Computed values

La2ScIn9 [P-3m1]
functional: DFT-r2SCAN
density of states within about 0.4 eV of the Fermi level: 0.436 states/eV per atom

Ta5SiC6 [P31m]
functional: MACE-MPA-0 (machine-learned potential)
bulk modulus: 213 GPa

tetragonal WO3 [P4/nmm], (100) plane strained biaxially by -1.5%, remaining dimensions unchanged
functional: PBE+SOC
remark: doubtful
hole mass (harmonic mean over directions): 1.647 m_e

clinopyroxene NaTiSi2O6, uniaxially strained by -0.75% along [100]
functional: MACE-MPA-0 (machine-learned potential)
energy relative to the unstrained cell: 0.313 meV/atom
uniaxial stress, positive in tension: -1.138 GPa

trigonal Sn3SiGe5C9 [P31m], (0001)-plane biaxial strain: +1%
functional: DFT-PBEsol
lattice constant a: 5.814 Å
lattice constant c: 8.151 Å
density: 5.953 g/cm³
mean distance to the nearest neighbour: 1.987 Å
shortest distance from Ge to its first shell of neighbours: 1.943 Å
longest distance from Ge to its first shell of neighbours: 2.066 Å

orthorhombic Fe3Rh4In [Pmmm]
functional: DFT-r2SCAN
density of states at the Fermi level: 0.745 states/eV per atom
spin polarisation near the Fermi level: -77.21 %
largest spin moment on one atom: 3.440 μB

tetragonal CdSnO2 [P4mm]
functional: MS2
remark: doubtful: it includes the strain energy of another functional's geometry
formation energy: -1.0 eV/atom

tetragonal YNi2Si2 [I4/mmm], (001)-plane biaxial strain: +1.5%
functional: MACE-MPA-0 (machine-learned potential)
volume: 15 Å³/atom
experiment: unstrained YNi2Si2 (I4/mmm): volume = 14.97 Å³/atom (diffraction)

tetragonal CaHf2Pb2 [P4/nmm]
functional: MACE-MPA-0 (machine-learned potential)
lowest optical phonon at the zone centre (negative if imaginary): 27.81 cm⁻¹

monoclinic CdMnO2 [C2/m]
functional: BLYP
calculated band gap: 0.0 eV

Pt2Pd2GeSi3 [Pm], -1.5% uniaxial strain along [001]
functional: DFT-r2SCAN
volume: 15 Å³/atom

KNbO3 [P4mm]
functional: DFT-PBE
lattice constant a: 3.994 Å
lattice constant c: 4.209 Å
density: 4.452 g/cm³
mean distance to the nearest neighbour: 2.099 Å
shortest distance from Nb to its first shell of neighbours: 1.837 Å
longest distance from Nb to its first shell of neighbours: 2.008 Å
experiment: a = 3.997 Å (tetragonal perovskite); KNbO3 (Amm2): density = 4.59 g/cm³ (298 K)

orthorhombic CrSbCo2O6 [Cmcm]
functional: DFT-r2SCAN
net magnetic moment: 0.5 μB/atom

monoclinic CsGaTe2 [C2/c], (010)-plane biaxial strain: -1%
functional: PET-MAD-S 1.6 (machine-learned potential)
volume: 40 Å³/atom
experiment: unstrained CsGaTe2 (C2/c): volume = 38.40 Å³/atom (diffraction)

trigonal Sn5C3Ge2 [P3m1]
functional: SCAN
formation energy: 0.7 eV/atom

Hf2SnSiO8 [I-4m2]
functional: DFT-PBE
elastic constant C13: 134.0 GPa
elastic constant C33: 414.9 GPa
elastic constant C44: 52.77 GPa
Poisson's ratio (Hill average): 0.359
longitudinal speed of sound in a polycrystal: 6.225 km/s
transverse speed of sound in a polycrystal: 2.922 km/s

tetragonal Li3AuCl4 [I4/mmm]
functional: PET-OMat-S (machine-learned potential)
elastic constant C44: 10.24 GPa
Poisson's ratio (Hill average): 0.357
longitudinal speed of sound in a polycrystal: 3.397 km/s
transverse speed of sound in a polycrystal: 1.602 km/s
elastic Debye temperature: 200.7 K

PbI2, ultrathin sheet
functional: DFT-PBEsol
ionization energy: 6.3 eV

LiBiO2 [R-3m]
functional: HSE06@PBE
calculated band gap: 2.2 eV

hexagonal Pd6GeSi2 [P-6], (0001)-plane biaxial strain: +3%
functional: PBE+D2
calculated band gap: 0.0 eV

Pb8Se7Te [C2/m], -2% biaxial strain in the (100) plane
functional: MACE-MPA-0 (machine-learned potential)
volume: 30 Å³/atom

β-InSe [P63/mmc]
functional: PET-OMat-S+D3(BJ) (machine-learned potential)
bulk modulus: 28 GPa
experiment: InSe (γ, R3m): bulk modulus = 24 GPa (single crystal, single-crystal XRD)

orthorhombic ordered BaSi1.5Ge0.5 [Imm2]
functional: optB88-vdW
calculated band gap: 0.0 eV

hexagonal SiC [P-6m2]
functional: GFN1-xTB (tight binding)
bulk modulus: 198 GPa
experiment: SiC (phase not stated): bulk modulus = 224 GPa

niccolite (NiAs), (10-10)-plane biaxial strain: +1%
functional: PET-OMat-S (machine-learned potential)
energy relative to the unstrained cell: 1.447 meV/atom
mean in-plane stress, positive in tension: 1.606 GPa

orthorhombic LiInSe2
functional: HSE06@PBE
calculated band gap: 2.5 eV
experiment: band gap = 2.86 eV

cubic InS [Fm-3m]
functional: MACE-MPA-0 (machine-learned potential)
volume: 23 Å³/atom
experiment: InS (Pnnm): volume = 23.29 Å³/atom (diffraction)

InBiO2 [P4mm]
functional: DFT-PBEsol
volume: 18 Å³/atom

hexagonal InGaTe3 [P63/mmc]
functional: DFT-PBE
density: 5.670 g/cm³
mean distance to the nearest neighbour: 2.859 Å
lattice constant a: 4.619 Å
lattice constant c: 17.99 Å
mean distance from the Te site to its first shell of neighbours: 2.947 Å

cubic perovskite RbMgF3 [Pm-3m]
functional: HSE06@PBE
calculated band gap: 9.1 eV

Mo3Fe3Ga2 [R-3m]
functional: DFT-PBEsol
lattice constant a: 4.190 Å
lattice constant c: 20.53 Å
density: 9.493 g/cm³
mean distance to the nearest neighbour: 2.493 Å

MgCdZnO3 [P21], +3% biaxial strain in the (001) plane
functional: DFT-PBEsol
remark: doubtful: it relaxed to a cell whose proportions differ from the given one's by over 8%
mean electron effective mass: 0.20 m_e